In experiments on Cd (P63/mmc), the bulk modulus is 46 GPa. Within PBEsol, hcp cadmium metal is found to have a K0 of 58 GPa. Measurements on CaMgSiO4 (Pnma) find a formation enthalpy of -528.7 kcal/mol, or -3.275 eV/atom (monticellite, single crystal, 298 K). Within B3LYP, monticellite (calcium magnesium orthosilicate) (Pnma) is found to have a formation enthalpy of -3.24 eV per atom. In the lab, RbCl (Fm-3m) shows a zone-centre TO phonon of 119 cm⁻¹ (far-infrared spectroscopy). Within PET-OMat, harmonic, on a structure that the potential relaxed and DFT didn't, B1 rubidium chloride is found to have a transverse optical phonon frequency at the Γ point of 101 cm⁻¹. Within HSE06+D3, CoP2 (cobalt diphosphide) (P21/c) is found to have a formation enthalpy of -0.57 eV per atom. cubic Laves phase lanthanum dialuminide (Fd-3m) was studied in r²SCAN, where its elastic modulus C33 equals 147 GPa, its elastic modulus C44 equals 43.0 GPa and its elastic modulus C66 equals 43.0 GPa. Experiment gives MgSiP2 (I-42d) a = 5.721 Å (chalcopyrite, 298 K). chalcopyrite magnesium silicon phosphide was studied in rev-vdW-DF2, where its lattice parameter a equals 5.733 Å and its c equals 10.216 Å. Ba2TiGe2O8 (barium titanium germanate) (Cmm2) (on the r2SCAN+D4 structure) was studied in r²SCAN, where its clamped-ion dielectric permittivity ε(∞) equals 3.29. Within revPBE, Ag4V2O7 (Pbca) (remark: it relaxed far from the starting structure) is found to have a lattice parameter a of 12.070 Å, a b lattice parameter of 16.905 Å and a c of 20.203 Å.